As measured, InAgSe2 (I-42d) has a formation enthalpy of -241.8 kJ/mol. We ran r2SCAN meta-GGA on monoclinic InAgSe2 (P2/m, no. 10) and found that its enthalpy of formation is -0.47 eV per atom.
When orthorhombic ScSbO4 (Cmmm, no. 65) is calculated with LMBJ, the hole eff. mass (directional harmonic avg.) is 2.232 m_e.
When monoclinic CoCu2 (C2/m, no. 12) is calculated with PET-OMat-S (machine-learned potential), the bulk modulus is 154 GPa.
When cubic Be3HgTe4 (P-43m, no. 215) is calculated with SCAN0, the atomic volume is 24.9 Å³ per atom.
When tetragonal Nb3Ru (P4/mmm, no. 123) is calculated with GGA-PBEsol, the ρab (phonon-limited, 300 K) is 7.897 uOhm cm, the phonon-limited electrical resistivity ρc at 300 K is 10.14 uOhm cm, the electron-phonon interaction constant lambda is 0.301 and the electronic mean free path ℓ at 300 K is 12.57 nm.
When orthorhombic Sc2ZnAl (Pmma, no. 51) is calculated with BEEF-vdW, the density of electronic states g(E) within roughly 0.2 eV on either side of the Fermi level is 0.709 states/eV per atom.
We ran HSE06 hybrid DFT on cubic MgIrCuAl (F-43m, no. 216) and found that its atomic volume is 14.0 Å³ per atom.
When rhombohedral Nb2RuAl3 (R-3m, no. 166) is calculated with HSE06 hybrid DFT, the calculated electronic band gap is 0.00 eV.
When Ti2Bi5S12 (C2/m) is calculated with BEEF-vdW, the density of electronic states g(E) within roughly 0.4 eV on either side of the Fermi level is 0.464 states/eV per atom.
When Sr2AgAuCo2Si4 (C222) is calculated with HSEsol, the calculated electronic band gap is 0.00 eV.
When YHOSe (P21/m) (-4.5% biaxial strain in the (001) plane) is calculated with MACE-MPA-0+D3(BJ) (machine-learned potential) (remark: without LO-TO splitting), the maximum zone-center phonon frequency (no LO-TO splitting) is 3315 cm^-1.
We ran evGW0@r²SCAN on B2CS (I-42d) and found that its calculated lowest direct bandgap is 2.358 eV.
We ran r2SCAN meta-GGA on monoclinic RbAuO2 (C2/m, no. 12) and found that its calculated lowest direct bandgap is 1.849 eV.
When tetragonal Au4SnSb (P4/mmm, no. 123) is calculated with r2SCAN meta-GGA, the density is 13.98 g cm⁻³, the average distance from each atom to its closest neighbor is 2.760 Å, the cell parameter a is 3.830 Å, the lattice constant c is 8.322 Å and the average distance from the Au site to its 10 nearest neighbors is 2.989 Å.
We ran HSE06 hybrid DFT on hexagonal BaAuIn (P-6m2, no. 187) (on the lattice of BaPdIn) and found that its calculated electronic band gap is 0.00 eV.
When hexagonal SnMgSe2 (P63mc, no. 186) (+1.6% uniaxial strain along [1-100]) is calculated with rVV10, the lowest Γ-point phonon frequency excluding acoustic modes (imaginary reported as negative) is 19.62 cm^-1.
We ran r2SCAN meta-GGA on rhombohedral InScAl3N5 (R3m, no. 160) and found that its calculated electronic band gap is 1.97 eV.
We ran OFR2 on LiAgTa2O6 (R3) and found that its calculated electronic band gap is 2.33 eV.
We ran HSE06 hybrid DFT on monoclinic MgZnHf4In6 (C2/m, no. 12) and found that its enthalpy of formation is -0.23 eV per atom.
When trigonal Mg3Hg2ZnS6 (P3m1, no. 156) is calculated with GGA-PBEsol (remark: without LO-TO splitting), the maximum zone-center phonon frequency (no LO-TO splitting) is 391 cm^-1.
When tetragonal Li2MgHgBi2 (P-4m2, no. 115) is calculated with WC, the calculated electronic band gap is 0.00 eV.
When brownmillerite Sr2In2O5 is calculated with GGA-PBEsol (remark: doubtful), the orientationally averaged electronic relative permittivity εr,∞ is 4.317 and the static refractive index n(0) averaged over directions is 2.078.
In the lab, Cu3SbS4 (I-42m) shows a formation enthalpy of -248 kJ/mol, or -0.321 eV/atom (powder, 298 K, EMF). When cubic Cu3SbS4 (P-43m, no. 215) is calculated with PET-OMAD-S (machine-learned potential), the enthalpy of formation is -0.26 eV per atom.
We ran WC on InB3N3As (P3m1) (remark: doubtful: it includes the strain energy of another functional's geometry) and found that its enthalpy of formation is -0.06 eV per atom.
As measured, unstrained MgSe (zinc blende, F-43m) has a band gap of 4.05 eV (300 K). We ran GW (G₀W₀@HSE06) on zinc blende MgSe (+0.75% biaxial strain in the (111) plane) and found that its calculated lowest direct bandgap is 4.534 eV.
When rhombohedral PbSc2RuO6 (R3, no. 146) is calculated with GGA-PBEsol, the density of electronic states g(E) within roughly 0.2 eV on either side of the Fermi level is 0.477 states/eV per atom, the spin polarisation of the electronic states near the Fermi level is -98.10 %, the G_VRH is 51.71 GPa, the Hill Young's modulus EH is 139.5 GPa, the single-crystal elastic constant C11 is 242.3 GPa and the single-crystal elastic constant C12 is 136.4 GPa.
When triclinic BaAu2HfSe3S (P1, no. 1) is calculated with GGA-PBEsol, the enthalpy of formation is -0.99 eV per atom.
We ran PET-OMAD-S (machine-learned potential) on orthorhombic AgBiSF2 (Cmcm, no. 63) and found that its atomic volume is 19.4 Å³ per atom.
We ran r2SCAN meta-GGA on orthorhombic Li2PbS3 (Imm2, no. 44) (on the lattice of Li2SnS3) and found that its average distance from each atom to its closest neighbor is 2.397 Å and its average distance from the Pb site to its 4 nearest neighbors is 2.502 Å.
We ran HSE06 hybrid DFT on tetragonal Ti3Zn2Sn (P4/mmm, no. 123) (on the lattice of Ti3Zn2Ga) and found that its density of electronic states g(E) within roughly 0.2 eV on either side of the Fermi level is 0.573 states/eV per atom.
When HfV2N (P4/nmm) is calculated with PET-OMat-S (machine-learned potential), the bulk modulus is 201 GPa.
We ran GGA-PBEsol on tetragonal SrTi2Ir3 (P4/mmm, no. 123) (remark: without LO-TO splitting) and found that its maximum zone-center phonon frequency (no LO-TO splitting) is 326 cm^-1.